First-principles data

YAgSe2 in P-3m1, (11-20) surface, 12.1 Å film / optB86b-vdW / ionization potential: 5.47 eV
CuSO4, N substituting for O (1-fold site) in a sheet, 1 in 16 / DFT-HSE06 (remark: not the ground state; doubtful) / ionization potential: 8.94 eV
LuScO3 in P63/mmc, (11-20) surface, 3.5 Å film / TM / ionization potential: 5.59 eV
I2 S2 Ti1 in P-1, 2D sheet, 1L / HLE17 / ionization potential: 7.29 eV
SrTiO3 (strontium titanate) in P2_1/m, (100) surface plane, 21.5 Å thick film / OFR2 / ionization potential: 5.27 eV [measured: SrTiO3 (cubic perovskite, Pm-3m): ionisation energy = 7.5 eV ((001) face, photoelectron spectroscopy)]
Sr1 Te2 in I4/mcm, (100) surface plane, 10.4 Å thick film / PBEsol+D3 / ionization potential: 4.79 eV
Br2 Cd1 O2 Sn2, N(O) defect in a sheet, N doping level: 16.7% / HSE12s (remark: doubtful) / ionization potential: 6.16 eV
NaMgCuF6 in P312, (11-20) surface, 10.3 Å film / DFT-PBEsol / ionization potential: 8.18 eV
double perovskite Ca2FeOsO6, (010) surface plane, 11.0 Å thick film / r²SCAN+rVV10 (remark: doubtful: the run may have ended in a false, metastable or unconverged electronic or spin state) / ionization potential: 4.99 eV
Ge1 Hg1 Rb2 Se4 in I-4, (100) surface plane, 11.6 Å thick film / DFT-HSE06 / ionization potential: 5.79 eV
P2 S6 Th1 in P4_2/m, (101) surface plane, 11.3 Å thick film / DFT-PBEsol / ionization potential: 6.43 eV
As1 Ga1 In1 N1 in R3m, (11-20) surface plane, 9.3 Å thick film / r²SCAN+D3(BJ) / ionization potential: 4.80 eV
Ag2 Se3 Si1 in Cmc2_1, (100) surface plane, 12.0 Å thick film / rMGGAC / ionization potential: 5.74 eV
In5N2P3 in Cm, (010) surface, 7.8 Å film / DFT-HSE06 / ionization potential: 5.73 eV
GaAlS3, neutral S vacancy (next to 3 Al and 1 Ga) in a sheet, 20-atom cell / DFT (LDA) (remark: doubtful) / ionization potential: 6.16 eV
H6 Ir1 K2 Na1 in Fm-3m, (110) surface plane, 8.5 Å thick film / HISS / ionization potential: 5.51 eV
Ag2 As1 Na1 O4 in I-42m, (100) surface plane, 4.9 Å thick film / DFT-r2SCAN / ionization potential: 4.85 eV
Pb1 S5 Sn4 in I4, (100) surface plane, 4.6 Å thick film / DFT-HSE06 / ionization potential: 4.89 eV
K1 Na1 O2 Zn1 in C2/c, (001) surface plane, 4.4 Å thick film / r²SCAN+rVV10 / ionization potential: 3.83 eV
Ca2 O8 Sn1 Ti2 in C2/m, (110) surface plane, 10.5 Å thick film / TASK / ionization potential: 6.29 eV
ordered InAs0.2Sb0.8 in Cm, (010) surface plane, 9.1 Å thick film / DFT-PBEsol / ionization potential: 4.65 eV
Al1 B5 N6 in C2, (100) surface plane, 4.0 Å thick film / DFT-PBEsol / ionization potential: 6.47 eV
Cd1 Mg2 S3 in Fdd2, (010) surface plane, 18.1 Å thick film / r²SCAN+SOC / ionization potential: 6.58 eV
ordered Ge0.75Si0.25 in Pmc2_1, (010) surface plane, 6.9 Å thick hydrogen-passivated film / HSE12 / ionization potential: 4.98 eV